## orthorhombic indium vanadate (InVO4) in Cmcm, no. 63, -1.6% uniaxial strain along [100]
DFT (LDA) results
mean atomic volume: 13.2 Å³ per atom
experiment: unstrained InVO4 (Cmcm): volume 13.53 Å³/atom (diffraction)

## cubic intermetallic YPt2Sn in Fm-3m, no. 225
PET-MAD-S 1.6 (machine-learned potential) results
mean atomic volume: 19.6 Å³ per atom

## tetragonal intermetallic HfNb3Ru2Zn2 in I4mm, no. 107
DFT-r2SCAN results
calculated electronic band gap: 0.00 eV

## tetragonal intermetallic ScLa2Zn3 in P4/mmm, no. 123
DFT-HSE06 results
N(E) within ~0.2 eV of E_F: 0.834 states/eV per atom

## monoclinic GeSiCSn in Cc, no. 9
DFT (LDA) results
mean atomic volume: 17.3 Å³ per atom

## tetragonal yttrium nickel cadmium silicide (YNiCdSi2) in I-4m2, no. 119, on the lattice of YNiZnSi2
DFT-HSE06 results
N(E) within ~0.2 eV of E_F: 0.178 states/eV per atom

## Al3BN2P2 in P3m1
r²SCAN+D3(BJ) results
mean atomic volume: 13.0 Å³ per atom

## orthorhombic ordered LaP0.75Sb0.25 in Cmmm, no. 65
DFT-PBEsol results
remark: without LO-TO splitting
ω_max(Γ): 251 cm^-1